Calculated properties

crystal; space group; case; functional; remark; calculated band gap [eV]; experiment
Zn2SnO4; Cmmm; -; hybrid DFT (HSE06); -; 2.52; -
MoRu; P-6m2; -; optB88-vdW; -; 0.00; Mo0.5Ru0.5 (alloy): band gap = 0 eV (a metal, no gap)
glaserite-type K3ScV2O8; -; -; DFT (LDA); -; 3.14; -
Na2RuZnC6N6; Fm-3m; -; DFT (LDA); -; 2.56; -
CdHe2TiF6; Fm-3m; -; r2SCAN0; -; 8.13; -
BaLaAuS3; Cmcm; on the lattice of BaLaAgS3; DFT (r2SCAN); -; 2.13; -
HfMo3N4; I4/mmm; -; hybrid DFT (HSE06); -; 0.00; -
MoIr3; Pm-3m; -; hybrid DFT (HSE06); -; 0.00; -
ZnSnP2; R3m; -; hybrid DFT (HSE06); -; 0.51; ZnSnP2 (chalcopyrite, I-42d): band gap = 1.66 eV (at Γ)
GaAl3N4; P-43m; -; DFT (LDA); -; 3.38; Al0.75Ga0.25N (alloy, wurtzite, P63mc): band gap = 5.25 eV (film, 300 K, deep-UV photoluminescence)
SnGe6S3Te4; Cm; -; DFT (LDA); doubtful: the gap is so narrow that the bands may be crossed or inverted; 0.07; -
Cu2NiSiSe2Te2; C2; -; DFT (LDA); -; 0.00; -
Mg5VO6; C2/m; -; hybrid DFT (HSE06); -; 3.06; -
RbSc2Cl7; Cmmm; -1.5% (001) biaxial strain; DFT (LDA); -; 2.27; -
Cd3GeI8; R-3m; +0.5% (0001) biaxial strain; HISS; -; 2.78; -
Li4CuNBrCl; Imm2; -; hybrid DFT (HSE06); -; 2.51; -
ScAlSe2O6F2; Pm; -; hybrid DFT (HSE06); -; 5.18; -
In2GaN3; P-3m1; +2% (0001) biaxial strain; HSE06@PBE; -; 1.02; -
Ag2Sc2S3Se; C2; +2% biaxial strain in the (001) plane; DFT (LDA); -; 1.62; -
stannite Cu2ZnSiS4; I-42m; -; RS-DDH; -; 2.52; Cu2ZnSiS4 (wurtz-stannite, Pmn21): band gap = 2.97 eV (300 K, indirect)
ScPt2Ag; I4/mmm; -; vdW-DF-cx; -; 0.00; -
GaAlPAs; R3m; in the InAlPAs lattice; HSE03; -; 1.23; -
ordered SnS1.5Te0.5; Pmn21; -; r2SCAN+rVV10; doubtful: the gap is so narrow that the bands may be crossed or inverted; 0.02; -
Sr2Ni3P4; P-4m2; in the Ca2Ni3P4 lattice; DFT (r2SCAN); -; 0.00; -